Computed values

Calculations on Pb2SnSe3 (P-3m1) with PET-OMat-S (machine-learned potential) yield a c44 of 37.44 GPa, a Hill-averaged Poisson ratio of 0.280, a longitudinal acoustic velocity (polycrystalline average) of 3.213 km/s, a vt (polycrystal) of 1.775 km/s and a Debye temperature derived from elastic moduli of 191.0 K.

With MACE-MPA-0 (machine-learned potential), we obtain for Li3Fe3PdO8 (R-3m) (+1.6% biaxial strain in the (0001) plane) a volume of 11 Å^3/atom.

Calculations on monoclinic TaCrP8 (C2, no. 5) with AM05 yield a DOS near EF (about ±0.2 eV) of 0.252 states/eV per atom.

Calculations on TaCrMoC3 (P3m1) with PW91 yield a magnetization M of 0.3 μ_B/atom.

With LDA, we obtain for orthorhombic GeSnO4 (Cmmm, no. 65) a lowest Γ-point phonon frequency excluding acoustic modes (imaginary reported as negative) of 120.2 1/cm.

With PBEsol, we obtain for rhombohedral ScBi2AlO6 (R3, no. 146) an a of 5.542 angstrom, a cell length c of 13.80 angstrom, a crystallographic density Dx of 7.948 g/cm3 and an average nearest-neighbour interatomic distance of 2.019 angstrom.

With LDA (VWN), we obtain for RuMo4 (I4/mmm) (at 3 GPa) a DOS near EF (about ±0.2 eV) of 0.875 states/eV per atom.

Calculations on rhombohedral In2Ga2NAs3 (R3m, no. 160) with PBE yield a crystallographic density Dx of 5.468 g/cm3, an average nearest-neighbour interatomic distance of 2.348 angstrom, an a of 4.018 angstrom, a cell length c of 39.62 angstrom and a N-site bond length averaged over the 4 nearest neighbours of 2.281 angstrom.

Calculations on thiospinel Co3S4 with MACE-MPA-0 (machine-learned potential) yield a volume of 14 Å^3/atom. Measurements on Co3S4 (Fd-3m) find a volume of 14.91 Å³/atom (diffraction).

With PBE, we obtain for orthorhombic Ag5CoSn2 (Pmm2, no. 25) (pressurized to 2.5 GPa) an a of 4.674 angstrom, a b-axis length of 5.765 angstrom, a cell length c of 5.297 angstrom, a crystallographic density Dx of 9.721 g/cm3, an average nearest-neighbour interatomic distance of 2.805 angstrom and an Ag-site bond length averaged over the 12 nearest neighbours of 2.943 angstrom.

Calculations on rhombohedral CaAl2ZrO6 (R32, no. 155) with r²SCAN yield a crystallographic density Dx of 4.755 g/cm3, an average nearest-neighbour interatomic distance of 1.933 angstrom, an a of 5.207 angstrom, a cell length c of 12.55 angstrom and a Ca-site bond length averaged over the 12 nearest neighbours of 2.618 angstrom.

With BLYP, we obtain for tetragonal HfGeO4 (P-4m2, no. 115) (remark: doubtful: it includes the strain energy of another functional's geometry) a formation energy from the elements of -2.3 eV per atom.